First-principles data

the study of adsorption in HSE06 (starting from r²SCAN+rVV10's structures) gives a Na₃VSe₄(101) slab (space group P4̄2₁c, #114) (slab: large) an adsorption energy of H by HSE06 of 0.00 eV.

r2SCAN predicts that YGe₃ (space group Cmcm, #63) has a shear modulus of 58 GPa and a Young's modulus of 140 GPa.

HSE06 predicts that Y₂CuScO₆ (space group P1̄, #2) has a calculated least direct gap of 2.49 eV.

r2SCAN predicts that Li₄Sc₃Zr₇Ir₈Cu₃Sn₆Sb₄ (space group Pm, #6) has a bulk modulus of 139 GPa.

r2SCAN gives Pb₂₆TeSe₂₇ (space group I4/mmm, #139) a shear modulus of 25 GPa and a Young's modulus of 65 GPa.

HSE06 predicts that bismuth oxytelluride (Bi₂O₂Te) (space group I4/mmm, #139) has a volume of 20.1 Å³/atom.

r2SCAN gives a Mg₉In₁₄GeS₃₂(0001) slab (space group R3m, #160) (remark: may be polar) a surface energy of 0.61 J/m2.

HSE06 gives Pd₃As (space group Pnma, #62) a formation energy of -0.50 eV/atom.

r2SCAN gives ZrRhGe (space group F-43m) a volume of 19.0 Å³/atom.

r2SCAN predicts that Ca₃HfSnO₇ (space group Pmc2₁, #26) has a formation energy of -3.08 eV/atom.

r²SCAN+U+rVV10 gives a (001) slab of Sr₂CuO₂(O₂) (space group P1̄, #2) an ionization potential of 5.04 eV.

r2SCAN gives Cs₂Y₆Ge₅Se₇ (space group P1, #1) a magnetic moment of 0.00 μB/atom.

r2SCAN gives Ni2ZnSi (space group P4/mmm) a density of 7.77 g/cm³, an energy above competing phases of 34 meV/atom, a cohesive energy of 4.26 eV/atom and a states at Fermi level of 0.36 per eV per atom.

r²SCAN+U+rVV10 predicts that CaC2-type barium peroxide has a formation energy of -2.20 eV/atom. When it is measured, the formation enthalpy is -2.191 eV/atom (single crystal, 298 K).

r2SCAN predicts that Na2GeO3 (space group C2/m) has a volume of 10.4 Å³/atom. When Na2GeO3 (Cmc21) is measured, the volume is 13.83 Å³/atom (diffraction).

r2SCAN gives an orthorhombic perovskite strontium hafnate(001) slab (space group Pnma, #62) a surface energy of 1.43 J/m2.

r²SCAN+rVV10 predicts that Y2S3 (space group Pnma) has a density of 4.25 g/cm³, an energy above competing phases of 6 meV/atom and a cohesive energy of 6.00 eV/atom. In the lab, Y2S3 (P21/m) shows a density of 3.82 g/cm³ and a cohesive energy of 5.91 eV per atom (heats of formation).

HSE06 predicts that CaB2C2 (space group Pbam) has a calculated band gap of 0.00 eV.

r2SCAN predicts that CsPaO₃ (space group P6₃/mmc, #194) has a volume of 18.9 Å³/atom.

r²SCAN+rVV10 gives a BiOS(101) slab (space group I4/mmm, #139) a surface energy of 0.61 J/m2.

r²SCAN+rVV10 gives a Th₂C(101̄7) slab (space group R3̄m, #166) a work function of 2.92 eV.

r2SCAN predicts that a Mg₃Ni₂₀B₆(111) slab (space group Fm3̄m, #225) has an adsorption energy of whole CO in r2SCAN of -2.25 eV.

rev-vdW-DF2 predicts that Ta₄Nb₂RhSe₂ (space group I4/mmm, #139) has a formation energy of -0.37 eV/atom.

r2SCAN gives FeAlSi (space group I4mm) a bulk modulus of 164 GPa.

r2SCAN gives PbBe₄HfO₇ (space group F4̄3m, #216) a calculated band gap of 4.26 eV.

r2SCAN predicts that TaNi (space group P4/nmm, #129) has a magnetic moment of 0.00 μB/atom.

r2SCAN gives Ru₂PtGa₄ (space group I4/mmm, #139) a bulk modulus of 197 GPa.

r2SCAN gives HoScB4 (space group P6/mmm) a density of 6.41 g/cm³, an energy above competing phases of 11 meV/atom and a states at Fermi level of 0.29 per eV per atom.

RPBE predicts that an YbRhGaGe(001) slab (space group Pnma, #62) has an adsorption energy of H by RPBE of -0.08 eV.

r²SCAN+rVV10 predicts that Zn₈SeS₇ (space group Pmn2₁, #31) has a formation energy of -0.95 eV/atom.

r2SCAN gives Ac₃GeS₂ (space group Pmma, #51) a calculated band gap of 0.00 eV.

the study of adsorption in HSE06 (starting from r²SCAN's structures) predicts that a Sc₅Hf₅C₂N₈(100) slab (space group Cmmm, #65) has an adsorption energy of H by HSE06 of -0.07 eV.